DFT results

r²SCAN+D3(BJ) predicts that ZrS2 (space group R-3m) (at 0.5 GPa) (remark: without LO-TO splitting) has a maximum zone-center phonon frequency (no LO-TO splitting) of 328 cm^-1. Experimentally, ZrS2 (P-3m1) at ambient pressure has a highest zone-centre phonon of 335 cm⁻¹ (Raman at room temperature).
MACE-MPA-0 (machine-learned potential) gives SnCaAgNaS4 (space group I-4, no. 82) (remark: without LO-TO splitting) a maximum zone-center phonon frequency (no LO-TO splitting) of 315 cm^-1.